Calculations on TaNbAs2P2 in P1 with r2SCAN meta-GGA yield an atomic volume of 17.1 Å³/atom.
Calculations on ZrSc in Pmma (1:1 superlattice) with HISS yield an atomic volume of 24.2 Å³/atom.
Calculations on Li4ZnAs2 in R-3m with GGA-PBEsol yield an atomic volume of 19.4 Å³/atom.
With N12, we obtain for stannite-type Cu2ZnSnS4 an atomic volume of 19.5 Å³/atom. Experimentally, Cu2ZnSnS4 (I-4) has a volume of 20.02 Å³/atom (293 K, diffraction).